Computed values

## CaB2C2 [I4/mcm], Na incorporated on the Ca sublattice (NaCa), sublattice concentration 1/8
PBEsol results
energy of substitution: 2.87 eV

## Ti4WCo3(110) slab [P4/mmm], 8.5 Å thick film
BEEF-vdW results
density of electronic states g(E) within roughly 0.2 eV on either side of the Fermi level: 0.990 states/eV per atom

## ordered AlP0.5As0.5, slab cut parallel to the (110) plane, about 8 Å thick, with antimony in place of the outermost arsenic
PBEsol results
VBM depth below vacuum: 5.34 eV

## AsP5, neutral P vacancy (site 4 of 5) in a sheet, 30-atom cell
HSE06 results
calculated width of the largest electronic gap close to E_F: 1.164 eV
calculated energy separation between the highest filled and lowest empty states: 1.164 eV
cell spin magnetic moment: 1 μB
maximum spin magnetic moment on a single atom: 0.300 μB

## HfNbN2 [P-6m2], Ta incorporated on the Nb sublattice (TaNb) (site 1 of 2), sublattice concentration 1/12
r2SCAN results
density of electronic states g(E) within roughly 0.4 eV on either side of the Fermi level: 0.287 states/eV per atom

## ordered Mg0.5Zn0.5Ni2 [F-43m], neutral interstitial B (B(i)), 24-atom cell, μ_i = μ_i(pure element)
HSE06 results
remark: doubtful: it includes the strain energy of another functional's geometry
formation enthalpy: 0.40 eV

## Li5Tl2 [R-3m], Cd incorporated on the Tl sublattice (CdTl), sublattice concentration 1/8
PBEsol results
density of electronic states g(E) within roughly 0.4 eV on either side of the Fermi level: 0.352 states/eV per atom

## 12H-cadmium diiodide [P-3m1], nanosheet, 1 monolayer
vdW-DF-cx results
EA: 3.98 eV

## SrYLuF8 [C2]
LDA results
remark: doubtful
hole effective mass (harmonic mean over directions): 4.130 m_0

## Sc5TeSe5 [P-1], Br incorporated on the Se sublattice (BrSe) (site 3 of 3), sublattice concentration 1/15
PBEsol results
energy of substitution: 0.63 eV

## MgMnAu2 [P4/mmm], vanadium incorporated on the Mn sublattice, sublattice concentration 1/8
PBEsol results
a-axis length: 3.187 angstrom
c-axis lattice parameter: 6.509 angstrom
average distance from the dopant site to its 8 nearest neighbors: 2.737 angstrom
lattice volume change on a per-atom basis: 0.146 %

## L10 CoPt
SCAN results
density of electronic states g(E) within roughly 0.4 eV on either side of the Fermi level: 0.812 states/eV per atom
spin polarization P close to the Fermi level: -61.18 %
maximum spin magnetic moment on a single atom: 2.193 μB
experimental value: ordered moment 1.7 μB (for Co, on a powder)

## TaTi2Nb12 [I4/m]
HSE03 results
average volume per atom: 17.8 A^3/atom

## Sr2VInAl2S8 [P-42m]
LDA results
remark: doubtful: it includes the strain energy of another functional's geometry
formation energy per atom: -1.32 eV/atom

## CsRbH2Br4 [I422]
PET-OMat-S (machine-learned potential) results
arithmetic mean of the Voigt and Reuss shear moduli: 4.72 GPa
modulus of elasticity (Hill average): 12.13 GPa
elastic tensor component C11: 15.59 GPa
elastic tensor component C12: 9.50 GPa
elastic tensor component C13: 5.21 GPa
elastic tensor component C33: 14.70 GPa

## CsScUSe5 [Cmcm], neutral Sc interstitial, 32-atom cell
vdW-DF-cx results
density of electronic states g(E) within roughly 0.4 eV on either side of the Fermi level: 0.895 states/eV per atom
spin polarization P close to the Fermi level: 72.42 %
cell spin magnetic moment: 10.58 μB
maximum spin magnetic moment on a single atom: 2.363 μB

## dilithium peroxide [P4_2/mnm], neutral vacancy on the Li sublattice (VLi), 32 atoms per supercell
TASK results
cell spin magnetic moment: 1 μB
maximum spin magnetic moment on a single atom: 0.345 μB

## KScSe2(11-20) slab [R-3m], 5.9 Å thick film
r2SCAN+rVV10 results
VBM depth below vacuum: 4.52 eV

## PtPdTe3S, Au incorporated on the Pt sublattice (AuPt) in a sheet, sublattice concentration 1/4
HSE12s results
remark: doubtful
WF: 4.50 eV

## Mg2CuGa8 [Cmmm], Sn incorporated on the Ga sublattice (SnGa) (site 2 of 3), sublattice concentration 1/24
mBEEF results
remark: doubtful: it includes the strain energy of another functional's geometry
energy of substitution: 0.35 eV

## Y3Zn2Si4(001) slab [C2/m], 15.7 Å thick film
optB88-vdW results
WF: 4.57 eV

## SrAgZn2In [Imm2]
PBEsol results
remark: without LO-TO splitting
highest phonon wavenumber at q = 0 (without LO–TO splitting): 176 1/cm

## Ba2CaPt7Al2 [C2/m]
r2SCAN results
density of electronic states g(E) within roughly 0.4 eV on either side of the Fermi level: 0.365 states/eV per atom

## Hf3ZrTiN5 [R3m], B substituting for N (site 2 of 5), 1 in 20
r2SCAN results
a-axis length: 3.188 angstrom
c-axis lattice parameter: 38.89 angstrom
average distance from the dopant site to its 6 nearest neighbors: 2.272 angstrom
lattice volume change on a per-atom basis: 0.922 %

## VWN2 [P3m1], neutral W vacancy (site 1 of 3), 48-atom cell, from the pure elements
HSE06 results
remark: doubtful: it includes the strain energy of another functional's geometry
formation enthalpy: 0.85 eV

## Sr2Pd2Ga(100) slab [Immm], 4.3 Å thick film
r2SCAN results
WF: 2.49 eV

## PtPd2Al(101) slab [I4/mcm], 8.9 Å thick film
PBEsol results
WF: 5.01 eV

## Hf3Zr4TiN8 [Cm], neutral vacancy on the Zr sublattice (VZr) (site 3 of 4), 48 atoms per supercell
WC results
density of electronic states g(E) within roughly 0.4 eV on either side of the Fermi level: 0.304 states/eV per atom

## ZrWGe(001) slab [Pnma], 12.4 Å thick film
r2SCAN results
density of electronic states g(E) within roughly 0.2 eV on either side of the Fermi level: 0.547 states/eV per atom

## TiMoCoAl [F-43m], Nb substituting for Ti, 25% Nb
HSE06 results
density of electronic states g(E) within roughly 0.4 eV on either side of the Fermi level: 0.373 states/eV per atom
spin polarization P close to the Fermi level: 17.81 %
cell spin magnetic moment: 15.95 μB
maximum spin magnetic moment on a single atom: 2.120 μB

## Nb7Rh6 [R-3m], (10-11) surface, 8.9 Å film
r2SCAN results
surface energy γ: 2.63 J/m²

## CaMg2Rh [Cmcm], neutral Rh vacancy, 32-atom cell, from the pure elements
optB88-vdW results
remark: doubtful: it includes the strain energy of another functional's geometry
formation enthalpy: 1.34 eV